ordered Sn0.25Si0.75C (11-20) in R3m, rhombohedral, 6.4 Å thick film by DFT-PBE -> electron affinity 4.7 eV
beta-BMo in Cmcm, orthorhombic by DFT-PBEsol -> density of electronic states g(E) within roughly 0.4 eV on either side of the Fermi level 0.432 states/eV per atom
N6Sc5Y (100) in C2/m, monoclinic, 14.6 Å thick film by PET-OMAD-S (machine-learned potential) -> E_surf 2.9 J/m²
hexagonal Na3P (0001) in P6_3/mmc, hexagonal, 8.8 Å thick film by DFT-PBE -> ionization energy 2.7 eV
rock-salt ZrN in Fm-3m, (001) surface, 6.8 Å film by DFT-PBEsol -> density of electronic states g(E) within roughly 0.2 eV on either side of the Fermi level 0.307 states/eV per atom
BiH6In in P4/mmm, tetragonal, neutral Bi vacancy, 32-site supercell, all Δμ = 0 relative to the elemental phases by DFT (LDA) (remark: doubtful: it includes the strain energy of another functional's geometry) -> formation energy E_f 1.7 eV
ordered Ga0.5Al0.5N in P3m1, trigonal, neutral interstitial Cu, biaxial ε∥ = +2% on (0001), 32 atoms/cell by DFT (LDA) -> theoretical largest energy gap near the Fermi level 2.199 eV, theoretical HOMO-LUMO gap 0.000 eV
B1 MgO (001), 8.4 Å thick film by PBE+D3 -> electron affinity 1.2 eV [expt.: MgO (Fm-3m): electron affinity = 0.85 eV]
GeSb2Se2Te2 in R3m, rhombohedral, neutral Te vacancy (3-fold site), 28-site supercell, all Δμ = 0 relative to the elemental phases by PET-OMat-S (machine-learned potential) (remark: doubtful: it includes the strain energy of another functional's geometry) -> formation energy E_f 1.2 eV
BiSSbTe2 in R3m, rhombohedral, sheet, number of layers: 1 by PBE+D3(BJ) -> directional harmonic mean hole mass ⟨1/mh*⟩⁻¹ 0.282 m_0
NaV3O8 in P21/m, Hf substituting for V (5-fold site), 16.7% Hf by DFT-PBE (remark: doubtful: the moment doesn't fit the electron count, so bands are partly filled on this k-mesh) -> total spin moment per cell 0.557 μ_B, largest single-site spin moment (m_max) 0.538 μ_B
Cd5STe4 in R3m, (11-20) surface, 9.2 Å film by DFT-r2SCAN -> ionization energy 5.7 eV
CaGe2 in P-3m1, (11-20) surface, 18.3 Å film by DFT-PBEsol -> theoretical band gap 0.0 eV
Na6B2Se5S in P1 by PET-OMat-S (machine-learned potential) -> cell volume per atom 24 Å^3/atom
ahrensite (Fe2O4Si) by DFT (LDA) -> cell parameter a 8.082 Å, density ρ 5.128 g/cm3, nearest-neighbor distance averaged over all atoms 1.770 Å, average bond length from Si to its 4 closest atoms 1.646 Å [expt.: a = 8.236 Å (296 K, diffraction), density = 4.848 g/cm³ (γ, 298 K)]
ordered Cd0.75Zn0.25S in P3m1, trigonal, with -2.4% equibiaxial strain parallel to (0001) in the ordered crystal's frame by revPBE -> theoretical largest energy gap near the Fermi level 1.005 eV, theoretical HOMO-LUMO gap 1.005 eV
4H-SiC in P63mc, (10-10) surface, 10.7 Å film, hydrogen-capped by DFT-PBE -> electron affinity 2.4 eV
hexagonal Cl3La, neutral interstitial O, supercell of 24 atoms, under lanthanum-rich conditions by MACE-MPA-0 (machine-learned potential) -> formation energy E_f 0.2 eV
Cd4HgTe6Zn in Pm, monoclinic by DFT-PBEsol -> formation energy -0.3 eV per atom
Al4CoLa (001) in Pmma, orthorhombic, 13.8 Å thick film by DFT-PBEsol -> theoretical band gap 0.0 eV
Hf2TiC3 in Cmmm, (010) surface, 20.3 Å film by DFT-PBEsol -> E_surf 1.9 J/m²
Cr5W2 (110) in C2/m, monoclinic, 4.0 Å thick film by DFT-PBEsol (remark: doubtful) -> nearest-neighbor distance averaged over all atoms 2.233 Å, film thickness (nucleus to nucleus) 2.521 Å, shortest nearest-neighbor distance 2.114 Å
PdPtSe4 in P2_1/c, monoclinic by MACE-MPA-0 (machine-learned potential) (remark: doubtful: the cell and its end members may not have kept one structure) -> ΔE_mix vs. Pa-3 PdSe2 and Pa-3 PtSe2 -3.100 meV atom⁻¹
C3HfNbTa in P3m1, trigonal by DFT-r2SCAN -> density of electronic states g(E) within roughly 0.4 eV on either side of the Fermi level 0.272 states/eV per atom
orthorhombic BaGeO3 (001), 6.4 Å thick film by PBE0@PBE (remark: doubtful: the k-mesh, or the interpolation on it, may be too coarse) -> theoretical Eg^dir 5.916 eV
ordered GaTe0.5Se0.5 in R3m, rhombohedral, sheet, 3L by SevenNet-0+D3(BJ) (machine-learned potential) -> cleavage energy Ecl 0.3 J/m²
MoSeTe in P63mc by TPSS -> directional harmonic mean hole mass ⟨1/mh*⟩⁻¹ 1.135 m_0
ordered HfSe1.5Te0.5 in P3m1, trigonal, I atom occupying a Se lattice site (site 2 of 3), 1 out of 12 by PET-OMat-S (machine-learned potential) (remark: doubtful: it includes the strain energy of another functional's geometry) -> substitution energy E_sub 0.6 eV
langasite-type Ba3O14P2TeZn3, Bi atom occupying a P lattice site, 1 out of 4 by PET-OMAD-S (machine-learned potential) -> substitution energy E_sub 7.7 eV
Cs4Au6S5 in P31m, neutral Cs vacancy (13-fold site), 30-atom cell by r²SCAN+D3(BJ) -> total spin moment per cell 1 μ_B, largest single-site spin moment (m_max) 0.133 μ_B
SnSb2S2Te2 in R-3m by DFT (LDA) (remark: doubtful: the average over energy may be far from the value at the Fermi level itself, and can even change the other way) -> density of electronic states g(E) within roughly 0.4 eV on either side of the Fermi level 0.354 states/eV per atom
Rb2HfI6 in Fm-3m by DFT-PBE -> formation energy -1.3 eV per atom